Calculated properties

AlRuTa [Imma]
functional: PBEsol
B0: 224 GPa

Al2NP [P3m1], under 7.5 GPa
functional: r2SCAN+D3(BJ)
volume: 14 A^3/atom

Al6RhTi [P4/mmm]
functional: rSCAN
remark: doubtful: it includes the strain energy of another functional's geometry
ΔHf: -0.5 eV per atom

AlBGa4N6 [R3], uniaxial strain ∥ [0001]: -1%
functional: r2SCAN
static k value: 10

Cd3HgS2Te2 [P3m1], uniaxial strain ∥ [0001]: -1%
functional: N12
E_strain: 0.694 meV atom⁻¹
uniaxial stress (tension positive): -0.612 GPa

MoN5W4 [P-6m2]
functional: HSE06
volume: 10 A^3/atom

SnZnS2 [R3m], +0.75% biaxial strain in the (0001) plane
functional: LC-ωPBE
calculated smallest valence-to-conduction band gap at the same k-point: 6.057 eV

Na3O8P2Y [C2/m]
functional: r2SCAN
remark: doubtful
directional harmonic mean hole mass ⟨1/mh*⟩⁻¹: 3.542 m₀

FeCo2Ga [Fm-3m], -0.75% uniaxial strain along [111]
functional: HSE06
D(E) averaged from about 0.2 eV below to about 0.2 eV above EF: 0.656 states/eV per atom
spin polarization near EF: -63.58 %
maximum spin magnetic moment on a single atom: 3.252 μB
E_strain: 0.665 meV atom⁻¹
uniaxial stress (tension positive): -2.040 GPa

AgS2Y [P-421m]
functional: PBEsol
remark: doubtful
average ε∞: 8.256
lattice thermal conductivity (κxx + κyy + κzz)/3 at room temperature: 2.329 W/(m K)
κ_lat ⊥ c at room temperature: 2.397 W/(m K)
c-axis phonon thermal conductivity κph at room temperature: 2.194 W/(m K)
directionally averaged lattice thermal conductivity at room temperature without isotope scattering: 2.335 W/(m K)
n_avg (long-wavelength limit, mean over directions): 2.873

Mg2SeTe [I-42d], +1.2% biaxial strain in the (001) plane
functional: HSE06+BSE
n at 589 nm including e–h interaction: 2.579

LaOSbTa [P4/nmm]
functional: PBEsol+SOC
D(E) averaged from about 0.2 eV below to about 0.2 eV above EF: 0.574 states/eV per atom

AsSbSiZn [Cc]
functional: PET-MAD-S 1.6 (machine-learned potential)
volume: 24 A^3/atom

Ba2InNi2 [R-3m]
functional: HSEsol
volume: 33 A^3/atom

InMnP [P4/nmm], at the lattice parameters of MgMnP
functional: PBEsol+SOC
net magnetization: 0.3 μ_B/atom

WTiSiGe3 [C2]
functional: r2SCAN
ΔHf: -0.1 eV per atom

Li2Ga2SeTe3 [C2]
functional: PET-OMat-S (machine-learned potential)
lowest optical phonon frequency at Γ (imaginary shown as negative): 52.31 cm-1

AgAl4Cu2 [I4/mmm]
functional: MACE-MPA-0 (machine-learned potential)
elastic stiffness coefficient c44: 46.90 GPa
VRH Poisson's ratio: 0.422

InSn2 [I4/mmm]
functional: r2SCAN+SOC
D(E) averaged from about 0.2 eV below to about 0.2 eV above EF: 0.463 states/eV per atom
Fermi-surface average of vF: 11.50 10⁵ m/s

CdHg2S2SeTeZn [Pm]
functional: PET-OMat-S (machine-learned potential)
B0: 46 GPa

GaMoTi2 [Fm-3m]
functional: PET-OMAD-S (machine-learned potential)
ΔHf: -0.3 eV per atom

As2BaTi [P63/mmc]
functional: WC
ΔHf: -0.9 eV per atom

Ba2AsI [R3m]
functional: PBEsol
volume: 40 A^3/atom

Ag, +1.5% (111) biaxial strain
functional: LAK
volume: 20 A^3/atom
expt.: unstrained Ag (Fm-3m): volume = 17.06 Å³/atom (diffraction)

AuPSr2 [Fm-3m]
functional: PBEsol+D3
directional harmonic mean hole mass ⟨1/mh*⟩⁻¹: 0.146 m₀
VRH shear modulus G: 32.44 GPa
Hill-averaged Young's modulus: 80.96 GPa
elastic stiffness coefficient c11: 113.5 GPa
elastic stiffness coefficient c12: 23.49 GPa

Ag3AuTe2 [R32]
functional: r2SCAN
calculated bandgap: 1.2 eV
expt.: Ag3AuTe2 (cubic petzite, I4132): band gap = 0.58 eV (powder, 300 K, UV-Vis-NIR diffuse reflectance)

RhRu2 [P63/mmc]
functional: r2SCAN
D(E) averaged from about 0.2 eV below to about 0.2 eV above EF: 0.962 states/eV per atom
intraband plasma frequency ωp (isotropic average): 7.857 eV
Drude ħω_p (ab-plane component): 8.047 eV
unscreened plasma frequency along c: 7.461 eV
direction-averaged ρλ: 4.883 10⁻¹⁶ Ω m²
basal-plane ρλ: 4.717 10⁻¹⁶ Ω m²

CaN4Si2Zn [I-4]
functional: WC
calculated smallest valence-to-conduction band gap at the same k-point: 3.179 eV

CoNiPt2Si2 [R3m], +0.75% (0001) biaxial strain
functional: PBEsol
lowest optical phonon frequency at Γ (imaginary shown as negative): 106.6 cm-1

Nb2N [P63/mmc], on the lattice of Mo2N
functional: TM
D(E) averaged from about 0.2 eV below to about 0.2 eV above EF: 0.463 states/eV per atom

CaO6V2 [C2/m]
functional: PBEsol
calculated smallest valence-to-conduction band gap at the same k-point: 2.812 eV

F2Mg4O3 [C2/m]
functional: PBEsol
electron band mass: 0.40 m₀